DFT results

Calculations on TaNbGe [Fmmm, #69] (+1% uniaxial strain along [001]) with r²SCAN yield a theoretical bandgap of 0.00 eV. Calculations on Hf₃Pt₂SSe₉ [P3m1, #156] (-1% uniaxial strain along [1-100]) with r2SCAN+rVV10 yield a theoretical bandgap of 0.46 eV. Calculations on NaZrO₃ [C2/m, #12] with DD-r2SCANH yield a theoretical bandgap of 6.29 eV. Calculations on Y3Au2In [P4/mmm] (-2% biaxial strain in the (100) plane) with HSE06 yield a theoretical bandgap of 0.00 eV. Calculations on Pb₂TeCl₂ [C2/m, #12] with MS-B86bl yield a theoretical bandgap of 1.97 eV. Calculations on BaNi₂Sn₂O₇ [I4/mmm, #139] with PBEsol+DMFT (remark: not the ground state) yield a theoretical bandgap of 2.35 eV. Calculations on Mg₂SO [Cmmm, #65] with WC yield a theoretical bandgap of 2.07 eV. Calculations on Sr2Co3Ge [R-3m] with HSE06 (remark: doubtful: the cell isn't fully relaxed) yield a theoretical bandgap of 0.00 eV. Calculations on SrAl₂O₄ (strontium aluminate) [C2, #5] with DD-r2SCANH yield a theoretical bandgap of 7.97 eV. Measurements on SrAl2O4 (P21) find a band gap of 6.5 eV. With GGA-PBEsol, we obtain for Ta₂Li [P2₁/m, #11] a theoretical bandgap of 0.00 eV. With HSE06, we obtain for cristobalite-type BAsO4 [I-4] (+2.4% biaxial strain in the (110) plane) a theoretical bandgap of 6.75 eV. Calculations on RbBaBi [P6₃/mmc, #194] (on the lattice of RbBaSb) with HSE06 yield a theoretical bandgap of 0.58 eV. Calculations on TiSiO₄ (titanium orthosilicate) [I-4, #82] (-1.5% biaxial strain in the (001) plane) with r²SCAN yield a theoretical bandgap of 4.68 eV. Calculations on In₄SnO₈ [C2/m, #12] (-2.4% uniaxial strain along [001], other dimensions held) with GGA-PBEsol yield a theoretical bandgap of 1.31 eV. Calculations on 1T-tantalum diselenide (+0.8% uniaxial strain along [11-20]) with LDA (VWN) yield a theoretical bandgap of 0.00 eV. Measurements on unstrained TaSe2 (2H, P63/mmc) find a band gap of 0 eV (a metal, no gap). Calculations on Ba₅P₄ [Cmce, #64] (+1.5% biaxial strain in the (001) plane) with AM05 yield a theoretical bandgap of 0.92 eV.